First-principles data

Q: What does rev-vdW-DF2 give for WMo3S4Te4 (space group #156)?
A: The calculated VBM–CBM gap is 0.00 eV.

Q: What does DFT (PBEsol) give for an atomically thin sheet of WS2 (uniaxially strained in-plane by +0.5%, normal to a shortest lattice vector)?
A: The minimum optical phonon frequency ω_min at the Γ point (imaginary modes negative) is 294.4 cm⁻¹.

Task: estimate the DFT (PBEsol) result for Zn2SeTe (space group #160) (+1% uniaxial deformation along [0001]).
Answer: elastic strain energy 0.624 meV atom⁻¹ and σ_uniaxial (tensile > 0) 0.874 GPa

Q: What does SevenNet-0 (machine-learned potential) give for Sr2PdZnO4 (space group #123) (remark: without LO-TO splitting)?
A: The highest-frequency Γ mode without LO–TO splitting is 655 cm⁻¹.

Q: What does rSCAN give for HgCdSeTe (space group Amm2)?
A: The calculated VBM–CBM gap is 0.00 eV.

Task: estimate the DFT (PBEsol) result for BaTiO3 (space group Amm2) (-1.2% biaxial strain in the (001) plane).
Answer: minimum optical phonon frequency ω_min at the Γ point (imaginary modes negative) 131.6 cm⁻¹, mean clamped-ion dielectric constant 6.053 and n_∞ (orientational average) 2.460
In experiments on unstrained BaTiO3 (orthorhombic, Amm2), the refractive index is 2.395 (at 589 nm, least principal value). In experiments on unstrained BaTiO3 (tetragonal perovskite, P4mm), the electronic permittivity is 5.3 (single crystal, ellipsometry).

Task: estimate the r2SCAN+D3(BJ) result for SiCl3 (space group #12) (shear strain of +4.5% between the [010] and [100] directions).
Answer: minimum optical phonon frequency ω_min at the Γ point (imaginary modes negative) 28.84 cm⁻¹

Task: estimate the r2SCAN meta-GGA result for Li4Mn3AlO8 (space group #5).
Answer: total magnetic moment per atom 0.25 Bohr magnetons per atom

Task: estimate the DFT (PBE) result for GeScInTe4 (space group Cmme).
Answer: cell volume per atom 30.5 Å3/atom

Task: estimate the DFT (PBE) result for Ba3HfSn2O9 (space group #123) (-3% (001) biaxial strain, out-of-plane dimension fixed).
Answer: calculated lowest direct bandgap 2.097 eV

Q: What does optB88-vdW give for hexagonal close-packed Li?
A: The minimum optical phonon frequency ω_min at the Γ point (imaginary modes negative) is 125.7 cm⁻¹.

Task: estimate the PET-OMat-S+D3(BJ) (machine-learned potential) result for Sn3S5Se (space group P3m1) (-2.25% biaxial strain in the (0001) plane).
Answer: elastic strain energy 10.81 meV atom⁻¹ and mean in-plane normal stress in the tension-positive convention -3.485 GPa

Q: What does DFT (PBEsol) give for MgSnGe2N4 (space group #8) (at 20 GPa)?
A: The electron band mass is 0.60 m_0.

Q: What does AM05 give for Sr2BiTaO6 (space group R-3) (remark: doubtful: it includes the strain energy of another functional's geometry)?
A: The formation energy from the elements is -2.50 eV/atom.

Task: estimate the r2SCAN meta-GGA result for LiCrIrO4 (space group #95).
Answer: total magnetic moment per atom 0.00 Bohr magnetons per atom

Task: estimate the DFT (PBE) result for VTaNbC3 (space group #156).
Answer: electronic density of states near the Fermi level (within about 0.2 eV) 0.401 states/eV per atom